{"formula": "MoZn3", "sg": "Pm-3m, No. 221", "xc": "r2SCAN, harmonic", "r2SCAN wavenumber of the lowest Γ-point optical phonon (negative when imaginary) [cm-1]": 166, "highest Γ-point phonon frequency without LO-TO splitting (r2SCAN) [cm-1]": 252, "lowest cell-doubling phonon frequency (r2SCAN, negative if imaginary) [cm-1]": 110, "largest imaginary phonon frequency (r2SCAN, given as negative, 0 if none) [cm-1]": 0, "highest r2SCAN phonon frequency [cm-1]": 267, "r²SCAN mean phonon frequency [cm-1]": 176}
{"formula": "B1 NaH", "xc": "r2SCAN+rVV10, harmonic", "r2SCAN wavenumber of the lowest Γ-point optical phonon (negative when imaginary) [cm-1]": 554, "highest Γ-point phonon frequency without LO-TO splitting (r2SCAN) [cm-1]": 554, "lowest cell-doubling phonon frequency (r2SCAN, negative if imaginary) [cm-1]": 131, "largest imaginary phonon frequency (r2SCAN, given as negative, 0 if none) [cm-1]": 0, "highest r2SCAN phonon frequency [cm-1]": 942, "r²SCAN mean phonon frequency [cm-1]": 453, "measured": "highest zone-centre phonon 500.3 cm⁻¹ (powder, zone-centre TO phonon)"}